DFT results

Compound; Space group; Method; Static dielectric constant; observed
triclinic Pb4MgIn2O8; P-1, triclinic; r2SCAN meta-GGA; 16.7; -
orthorhombic Bi2Se3; Pnma; r2SCAN+rVV10; 67.4; Bi2Se3 (rhombohedral tetradymite, R-3m): static permittivity = 113 (in the basal plane)
orthorhombic Y2SiO4Se; Pbcm, orthorhombic; HSE06 hybrid DFT; 18.8; -
orthorhombic Li3NbO4 (trilithium niobate); Cmcm, orthorhombic; r2SCAN meta-GGA; 6.4; Li3NbO4 (I-43m): static permittivity = 15.8 (ceramic, at microwave frequency, sintered at 930 C for 2 h)